{"compound": "NiAs-type barium oxide", "space_group": "P63/mmc", "system": "-2% biaxial strain in the (11-20) plane", "method": "DFT (PBEsol)", "volume [Å³ per atom]": 19.5}
{"compound": "trigonal V3Ti3C2N4", "space_group": "P3m1", "method": "DFT (r2SCAN)", "volume [Å³ per atom]": 9.2}
{"compound": "monoclinic copper zinc silicon sulfide (Cu2ZnSiS4)", "space_group": "Pc", "system": "-1.5% biaxial strain in the (001) plane", "lab value": "unstrained Cu2ZnSiS4 (Pmn21): volume = 18.26 Å³/atom (296 K, diffraction)", "method": "PET-MAD-S 1.6+D3(BJ) (machine-learned potential)", "volume [Å³ per atom]": 17.4}
{"compound": "cubic GaCo2Ge", "space_group": "Fm-3m", "system": "+1.5% biaxial strain in the (001) plane", "method": "HSEsol", "volume [Å³ per atom]": 11.7}